First-principles data

1. tetragonal Mg3ZnSe4 (space group P4/mmm, no. 123): optB88-vdW energy of formation -1.19 eV per atom
2. cubic Sr2HfSnO6 (space group Fm-3m, no. 225), at 6 GPa: r²SCAN calculated band gap 5.22 eV
3. alpha-tantalum hemicarbide (space group P-3m1, no. 164), +2% biaxial strain in the (0001) plane: GGA-PBE volume 14.3 Å³ per atom [observed: unstrained Ta2C (P-3m1): volume = 13.77 Å³/atom (293 K, diffraction)]
4. MgCuVO4 (space group Cmcm): PBE+U lattice constant a 5.795 Å, lattice constant b 8.768 Å, lattice constant c 6.304 Å [observed: a = 5.693, b = 8.706, c = 6.279 Å (single crystal, single-crystal X-ray diffraction, on the paper's own axes)]
5. hexagonal WMo3Ni4 (space group P-6m2, no. 187), on the lattice of WMo3Ru4: LDA density of states within about 0.2 eV of the Fermi level 1.135 states/eV per atom
6. Ca2BiTaO6 (space group I4/m), at 4 GPa: optB88-vdW volume 13.9 Å³ per atom
7. kagome LuMn6Sn6 (space group P6/mmm), -1% biaxial strain in the (0001) plane: GGA-PBE volume 17.3 Å³ per atom
8. monoclinic W3MoSi8 (space group C2/m, no. 12), +1.5% biaxial strain in the (010) plane: GGA-PBEsol volume 13.7 Å³ per atom
9. trigonal TiSn3S2Se6 (space group P3m1, no. 156): LDA (remark: doubtful: it includes the strain energy of another functional's geometry) energy of formation -0.56 eV per atom
10. monoclinic Mg2CdHgTe4 (space group Cm, no. 8), +0.75% biaxial strain in the (001) plane: RPBE volume 37.3 Å³ per atom
11. C3Si (space group P3m1), +2.4% shear strain between [0001] and [1-100]: HSE06@PBE calculated band gap 2.08 eV
12. trigonal Nb2S3Te (space group P3m1, no. 156): LDA density of states within about 0.2 eV of the Fermi level 0.945 states/eV per atom
13. TiCoAl2 (space group R-3m): PET-OMat-S (machine-learned potential) elastic constant C44 45.92 GPa, Poisson's ratio (Hill average) 0.341, longitudinal speed of sound in a polycrystal 6.028 km/s, transverse speed of sound in a polycrystal 2.958 km/s, elastic Debye temperature 405.6 K
14. MgSnS2, sheet: PBE+rVV10L (remark: doubtful) ionization potential 6.12 eV
15. orthorhombic Pb2BiNbO6 (space group Amm2, no. 38), +2% uniaxial strain along [001]: GGA-PBE energy relative to the unstrained cell 0.033 meV/atom, uniaxial stress, positive in tension 0.267 GPa
16. NiSi2 (space group Fm-3m): PET-MAD-S 1.6 (machine-learned potential) volume 12.9 Å³ per atom [observed: volume = 13.17 Å³/atom (diffraction)]
17. SnGeC14 (space group P-4m2), -0.5% biaxial strain in the (001) plane: GGA-PBE calculated smallest direct gap 1.828 eV
18. rhombohedral Ga2AlB3N6 (space group R3, no. 146), at 1.5 GPa: r2SCAN+rVV10 hole mass (harmonic mean over directions) 1.094 m_e
19. cubic Cu2NiBi (space group Fm-3m, no. 225): r2SCAN+rVV10 energy of formation 0.37 eV per atom
20. monoclinic GeSi2S (space group Cm, no. 8), at 1.5 GPa: rev-vdW-DF2 density of states within about 0.4 eV of the Fermi level 0.197 states/eV per atom
21. tetragonal HfTi2NbN4 (space group P4mm, no. 99): PET-MAD-S 1.6 (machine-learned potential) bulk modulus 234 GPa
22. monoclinic HgZnS2 (space group Cm, no. 8), -0.75% biaxial strain in the (010) plane: r²SCAN volume 22.5 Å³ per atom
23. hexagonal TaP (tantalum phosphide) (space group P63/mmc, no. 194), at 5 GPa: GGA-PBE (remark: without LO-TO splitting) top optical phonon 429 cm⁻¹ [observed: TaP (I41md) at ambient pressure: highest zone-centre phonon = 411 cm⁻¹ (single crystal, Raman at room temperature)]
24. rhombohedral Li2TaNbO6 (space group R-3, no. 148), +1.6% biaxial strain in the (0001) plane: SevenNet-l3i5 (machine-learned potential) volume 11.2 Å³ per atom